With r²SCAN, we obtain for cubic AlCoMnSi (space group F-43m) (uniaxially strained by -0.75% along [111]) a ⟨vF⟩ of 3.505 10⁵ m/s.
With PBEsol, we obtain for monoclinic SnSi4C5 (space group Cm) (uniaxially strained by +0.5% along [010]) a directionally averaged hole effective mass (harmonic mean) of 0.625 mₑ, a total energy per atom referenced to zero strain of 0.321 meV atom⁻¹ and a stress along the uniaxial loading direction (positive for tension) of 1.873 GPa.
With MACE-MPA-0 (machine-learned potential), we obtain for orthorhombic Zn2NiLa (space group Cmmm) (uniaxially strained by +2.4% along [010]) a total energy per atom referenced to zero strain of 1.894 meV atom⁻¹ and a stress along the uniaxial loading direction (positive for tension) of 1.237 GPa.
With PBE, we obtain for orthorhombic Zn3SSe2 (space group Cmc21) (biaxial ε∥ = -3%, (100) plane) a directionally averaged hole effective mass (harmonic mean) of 0.360 mₑ.
With MACE-MPA-0 (machine-learned potential), we obtain for orthorhombic Ni8PtFe2Mn (space group Pmmm) a mean atomic volume of 11.7 Å^3/atom.
Calculations on monoclinic ZnMgO2 (space group Cm) (uniaxially strained by -1.2% along [010]) with PBEsol yield an electron band mass of 0.26 mₑ.
Calculations on a sheet of W2MoS6 (+2.4% uniaxial strain along a shortest lattice vector) with Stillinger-Weber (force field) yield a total energy per atom referenced to zero strain of 5.593 meV atom⁻¹ and a 2D uniaxial stress σ (positive in tension) of 2.604 N/m.
With PBEsol, we obtain for tetragonal SnBaO2S (space group P4/mmm) (at 10 gigapascals) a mean atomic volume of 16.4 Å^3/atom.
Calculations on trigonal NiIrLaAs2 (space group P3221) with PBE yield a lattice constant a of 6.881 Å and a cell parameter along the c axis of 7.309 Å.
With PET-OMat-S (machine-learned potential), we obtain for trigonal Al2Ga (space group P-3m1) a lowest Γ-point phonon frequency excluding acoustic modes (imaginary reported as negative) of 60.41 cm^-1.
With PW91, we obtain for rhombohedral WVCAs (space group R3m) (remark: doubtful: it includes the strain energy of another functional's geometry) a formation energy per atom of -0.22 eV/atom.
Calculations on rhombohedral TiMoSi2 (space group R-3m) with LDA yield a density of states within about 0.2 eV of the Fermi energy of 0.607 states/eV per atom and a ⟨vF⟩ of 3.532 10⁵ m/s.
With PBEsol, we obtain for orthorhombic SnGeN2 (space group Ima2) (biaxially strained by +1.5% in the (001) plane, cell otherwise fixed) an electron band mass of 0.26 mₑ.
Calculations on tetragonal Sn2CO2 (space group I-4m2) (at 3 gigapascals) with LDA yield a theoretical bandgap energy of 0.22 eV.
In the lab, CsCl (Pm-3m) shows a band gap of 8.0 eV. With GW (G₀W₀@LDA), we obtain for rock salt CsCl (space group Fm-3m) a theoretical bandgap energy of 7.68 eV.
Calculations on cubic In4ZnCdO8 (space group F-43m) (uniaxially strained by -0.75% along [001]) with r²SCAN (remark: doubtful) yield a directionally averaged hole effective mass (harmonic mean) of 2.755 mₑ.
Calculations on trigonal Ga4In4S3Se5 (space group P3m1) with PBE+D3(BJ) yield a lattice constant a of 3.830 Å, a cell parameter along the c axis of 32.40 Å, a crystal density of 4.960 g/cm³, a mean nearest-neighbour distance of 2.522 Å, a shortest bond length from Se to its first coordination sphere of 2.491 Å and a maximum first-shell bond length around selenium of 2.618 Å.
In the lab, unstrained CdTe (F-43m) shows an electron mass of 0.11 m_e (density-of-states). With PBE, we obtain for hexagonal CdTe (biaxial ε∥ = -1%, (0001) plane) an electron band mass of 0.06 mₑ.
Calculations on hexagonal SbVTe4 (space group P-6m2) with SCAN (remark: doubtful: it includes the strain energy of another functional's geometry) yield a formation energy per atom of -0.06 eV/atom.
With PBEsol, we obtain for tetragonal ZnRhY2 (space group P4/mmm) (biaxially strained by +3% in the (001) plane, cell otherwise fixed) a density of states within about 0.2 eV of the Fermi energy of 0.763 states/eV per atom.
In the lab, AlScO3 (Pnma) shows a volume of 9.30 Å³/atom (293 K, diffraction). With LDA, we obtain for rhombohedral AlScO3 (space group R3c) a mean atomic volume of 9.4 Å^3/atom.
Calculations on monoclinic Si5C3 (space group Cm) (biaxial ε∥ = -0.8%, (001) plane) with PBE yield a density of states within about 0.2 eV of the Fermi energy of 0.116 states/eV per atom.
With rev-vdW-DF2, we obtain for trigonal Mo3WSe5Te3 (space group P3m1) (at 2 gigapascals) a relative volume variation of -4.013 %.
With PBE, we obtain for tetragonal Mn4SeTe3 (space group P4mm) (biaxial ε∥ = +0.5%, (001) plane) a magnetization M of 0.00 μ_B/atom.
With PET-MAD-S 1.6 (machine-learned potential), we obtain for trigonal Co9NbTa2 (space group P-3m1) (biaxial ε∥ = -1%, (10-10) plane) a total energy per atom referenced to zero strain of 3.850 meV atom⁻¹ and a ⟨σ∥⟩ (tension positive) of -5.279 GPa.
With PBEsol, we obtain for NaMg14V (space group P-6m2) (+1.6% biaxial strain in the (0001) plane) a density of states within about 0.4 eV of the Fermi energy of 0.532 states/eV per atom, a spin polarization near the Fermi level of 11.72 %, a maximum site-projected spin moment of 2.563 Bohr magnetons, a total energy per atom referenced to zero strain of 2.875 meV atom⁻¹ and a ⟨σ∥⟩ (tension positive) of 1.266 GPa.
With TPSS, we obtain for HfReS3Se (space group P3m1) (+4.5% shear strain between [1-100] and [0001]) a theoretical bandgap energy of 0.00 eV.
Calculations on rhombohedral CuCNO (space group R3m) with PBEsol yield a formation energy per atom of -0.12 eV/atom.
Calculations on YSc4N5 (space group R-3m) (-1.5% biaxial strain in the (0001) plane) with PBEsol yield a total energy per atom referenced to zero strain of 8.067 meV atom⁻¹ and a ⟨σ∥⟩ (tension positive) of -7.236 GPa.
With PET-OMAD-S (machine-learned potential), we obtain for a sheet of WMoS3Se (-0.8% uniaxial strain in its plane, at right angles to a shortest lattice vector) a total energy per atom referenced to zero strain of 0.704 meV atom⁻¹ and a 2D uniaxial stress σ (positive in tension) of -0.973 N/m.
With PBEsol, we obtain for D022 NbAl3 (space group I4/mmm) (+0.75% shear strain between [110] and [001]) a density of states within about 0.2 eV of the Fermi energy of 0.133 states/eV per atom, a total energy per atom referenced to zero strain of 0.300 meV atom⁻¹ and a shear stress τ of 0.821 GPa.
Calculations on Ge2SSe3 (space group C2) (+1% biaxial strain in the (100) plane) with PBE yield a maximum first-shell bond length around germanium of 2.403 Å and a strain perpendicular to the (100) plane of -1.009 %.